| Compound | Symmetry | Case | Method | Result | experiment |
|---|---|---|---|---|---|
| BaNi$_4$O$_8$ (barium nickel oxide) | R$\bar{3}$m | (0001) facet | DFT-r2SCAN | surface formation energy 0.69 J/m2 | - |
| tetragonal LiMnO2 | I41/amd | - | r2SCAN+U | heat of formation -2.16 eV per atom | formation enthalpy -836.3 kJ/mol |
| HfCu$_2$ intermetallic | I4/mmm | (001) facet | DFT-r2SCAN | surface formation energy 2.08 J/m2 | - |
| Ti$_{15}$Sn$_4$WO$_{40}$ (titanium tin tungsten oxide) | P1 | - | r2SCANh | heat of formation -2.96 eV per atom | - |
| Y$_3$Ni$_2$RhAs$_3$ (yttrium nickel rhodium arsenide) | Cmcm | (111) facet, non-spin-polarized | DFT-r2SCAN | surface formation energy 1.42 J/m2 | - |
| ordered InSb$_{0.25}$As$_{0.75}$ | Pmn2$_1$ | - | DFT-HSE06 | calculated direct gap E$_g$^dir 0.31 eV; calculated fundamental gap including spin–orbit effects 0.16 eV; density 5.57 g/cm^3; formation energy with respect to competing phases 18 meV atom⁻¹ | - |
| Sc2TiGa | P-3m1 | - | DFT-r2SCAN | calculated energy band gap 0.00 eV | - |
| BeSnAsP | Cc | (20-1) surface | DFT-r2SCAN | surface formation energy 0.91 J/m2 | - |
| Ti3V2Ru2 | R-3m | - | DFT-r2SCAN | heat of formation -0.50 eV per atom | - |
| Mo$_2$Te$_3$ (molybdenum telluride) | C2/m | (001) facet | r2SCAN+rVV10 | work function 4.31 eV | - |
| TiTa$_4$N$_5$ (titanium tantalum nitride) | R$\bar{3}$m | (01$\bar{1}$5) facet | DFT-r2SCAN | work function 3.69 eV | - |
| ordered In$_{0.8}$Al$_{0.2}$As (211) | C2 | - | DFT-r2SCAN | surface formation energy 0.62 J/m2 | - |